formula & space group & case & experiment & method & remark & result \\
\hline
L12 NiPt3 & Pm-3m & - & - & rev-vdW-DF2 & - & net spin moment 0.25 Bohr magnetons per atom \\
cubic CsPbBr3 & Pm-3m & - & CsPbBr3 (Pnma): hole mass 0.26 m_e (angle-resolved photoelectron spectroscopy) & AM05 & - & directionally averaged hole effective mass (harmonic mean) 0.158 m_e \\
AlGa2In3N6 & Cm & - & - & HSE03 & - & theoretical minimum direct band gap 1.601 eV \\
ZrSiC2 & P3m1 & P3m1 atomic arrangement with 12% mixed pairs & - & HSE & doubtful: it includes the strain energy of another functional's geometry & ΔE vs. P63mc order -72.01 meV per atom \\
AcH2 & Fm-3m & - & - & r²SCAN & - & lowest optical-branch frequency at the BZ center (negative for an imaginary mode) 784.5 cm⁻¹ \\
TiAs & F-43m & - & - & GGA-PBEsol & - & V/N 23.0 Å3/atom \\
ordered Ga0.75Al0.25P & Pmm2 & - & - & PBE+D3(BJ) & - & V/N 20.6 Å3/atom \\
LiAlO2 & I4/mmm & at 8 GPa & - & rev-vdW-DF2+U & - & theoretical band gap 1.59 eV \\
In2ZnTe4 & I-4 & -1.6% (001) biaxial strain & unstrained In2ZnTe4 (I-4): band gap 1.4 eV (roughly, a direct gap, at an unstated temperature, by optical absorption) & GGA-PBE & - & theoretical band gap 0.81 eV \\
LaPd2Ge3 & P6/mmm & - & - & GGA-PBEsol & - & DOS within ~0.2 eV of E_F 0.408 states/eV per atom \\
ordered AlAs0.5Sb0.5 & R3m & - & - & PBE0 & - & theoretical band gap 1.96 eV \\
L12 HfAl3 & Pm-3m & - & - & GGA-PBE & - & bulk modulus B 104 GPa \\
BAlAsSb & R3m & - & - & GW (G₀W₀@PBE) & - & theoretical minimum direct band gap 1.834 eV \\
Sr2OI2 & Cmmm & - & - & r²SCAN & - & theoretical minimum direct band gap 3.333 eV \\
ordered Ga0.4Al0.6Sb & Imm2 & -0.75% (100) biaxial strain & - & PET-OMAD-S+D3(BJ) (machine-learned potential) & - & V/N 27.6 Å3/atom \\
Cd4TiCaSb4 & P2/m & [010] axis strained uniaxially by +2.4% & - & PET-OMat-S (machine-learned potential) & - & energy relative to the unstrained structure 1.152 meV per atom; uniaxial stress (tension positive) 0.491 GPa \\
ordered Cd0.5Hg0.5S & P3m1 & -3.6% (10-10) biaxial strain & - & HSE06@PBE & - & theoretical band gap 1.09 eV \\
SiO2 & P2_13 & - & SiO2 (phase not stated): formation enthalpy -910.9 kJ/mol, or -3.147 eV/atom (298 K) & LDA & - & E_f -3.00 eV per atom \\
Co3Cu2Ru & P3m1 & - & - & GGA-PBE & - & V/N 11.9 Å3/atom \\
Sr2TiSnO6 & I4/m & -4.5% biaxial strain in the (100) plane & - & GGA-PBEsol & doubtful & conduction-band effective mass 0.84 m_e \\
AlNb2AsS4 & P-3m1 & - & - & GGA-PBE & - & E_f -0.78 eV per atom \\
MoSi2-type CuHf2 & - & [001] axis strained uniaxially by +1.2% & unstrained CuHf2 (I4/mmm): volume 18.64 Å³/atom (diffraction) & GGA-PBEsol & - & V/N 18.1 Å3/atom \\
orthorhombic GeS & Pnma & - & volume 20.54 Å³/atom (diffraction) & rev-vdW-DF2 & - & V/N 20.9 Å3/atom \\
TaMoN2 & P-6m2 & - & - & PET-OMAD-S (machine-learned potential) & - & V/N 10.3 Å3/atom \\
stannite-type ZnCu2GeTe4 & - & +0.5% (001) biaxial strain & - & r²SCAN & - & energy relative to the unstrained structure 0.256 meV per atom; half-trace of the in-plane stress tensor (compression negative) 0.325 GPa \\
AuGaSeTe & - & sheet & - & revPBE & doubtful & work function φ 4.54 eV \\
MnS & R-3m & - & - & PBEsol+U & - & theoretical band gap 2.17 eV \\
bcc Cr & - & - & shear modulus 115 GPa (handbook value), Young's modulus 289 GPa (293 K), C11 339.8 GPa (bcc, 298 K), C12 67.8 GPa (single crystal, 293 K) & GGA-PBE & doubtful & DOS within ~0.2 eV of E_F 0.701 states/eV per atom; average electron speed at the Fermi level 5.163 10⁵ m/s; shear modulus (VRH average) 125.7 GPa; E_VRH 324.7 GPa; elastic stiffness constant C11 492.8 GPa; elastic stiffness constant C12 142.8 GPa \\
L12 Ru3Nb & - & - & - & GGA-PBEsol & without LO-TO splitting & highest-frequency Γ mode without LO–TO splitting 210 cm⁻¹ \\
Ni3Pd & Pmmm & - & - & GGA-PBEsol & - & DOS within ~0.2 eV of E_F 1.643 states/eV per atom; average electron speed at the Fermi level 2.221 10⁵ m/s; spin polarization near the Fermi level -80.49 %; maximum site-projected spin moment 0.724 Bohr magnetons \\
TaZrC2 & Fd-3m & - & - & MACE-MPA-0 (machine-learned potential) & - & V/N 12.0 Å3/atom \\
As2PCl & P3m1 & in the unit cell of As2PBr & - & PBE+D3(BJ) & - & ⟨d_NN⟩ 2.534 Å; average Cl-site bond length (first coordination sphere) 2.826 Å \\